DFT results

## GST124 (GeSb2Te4), freestanding sheet
PET-OMat-S (machine-learned potential) results
average in-plane Young's modulus of the sheet: 54.93 N/m

## cubic tricesium hexafluoroaluminate, +1% uniaxial strain along [110]
DFT (PBEsol) results
remark: without LO-TO splitting
highest optical phonon frequency at Γ: 548 1/cm

## Y3AlP4 (space group Pm-3m)
PET-MAD-S 1.6 (machine-learned potential) results
enthalpy of formation: -1.38 eV/atom

## AuAl (space group Pnma)
DFT (PBE) results
remark: doubtful: it includes the strain energy of another functional's geometry
enthalpy of formation: -0.37 eV/atom
observed: AuAl (β): formation enthalpy -77.4 kJ/mol

## trigonal Zn2AsBr (space group P3m1, no. 156), -3% biaxial strain in the (11-20) plane
PET-MAD-S 1.6 (machine-learned potential) results
atomic volume: 24.6 Å³/atom

## tetragonal RbKBrI (space group P4/mmm, no. 123), +3.6% biaxial strain in the (001) plane, other dimensions held
PET-OMAD-S (machine-learned potential) results
strain-induced change in total energy: 9.786 meV atom⁻¹
average in-plane stress (tensile positive): 0.921 GPa

## tetragonal Ba2PbSnO6 (space group P4/mmm, no. 123)
DFT-LDA results
remark: doubtful
average DOS within approximately ±0.2 eV of the Fermi level: 0.095 states/eV per atom

## Mn2OSe (space group P-4m2), +2% biaxial strain in the (001) plane
mBJ results
highest spin magnetic moment among all atomic sites: 4.135 μB

## orthorhombic MgZnO2 (space group Cmmm, no. 65), -1.6% biaxial strain in the (001) plane
PBE+D3 results
theoretical minimum direct band gap: 2.005 eV
observed: MgZnO2 (alloy, P63mc): band gap 4.5 eV (film)

## tetragonal EuPbTi2O6 (space group I-42m, no. 121), on the lattice of BaEuTi2O6
DFT-LDA results
mean nearest-neighbour distance: 2.076 Å
Pb-site bond length averaged over the 12 nearest neighbours: 2.755 Å

## trigonal CrNiAs6P2 (space group P-31c, no. 163)
DFT (PBE) results
cell length a: 6.542 Å
c: 9.078 Å

## LaSO (space group Cmce), +1.5% uniaxial strain along [100]
DFT (PBE) results
remark: doubtful
hole effective mass mh* harmonically averaged over directions: 0.850 m_0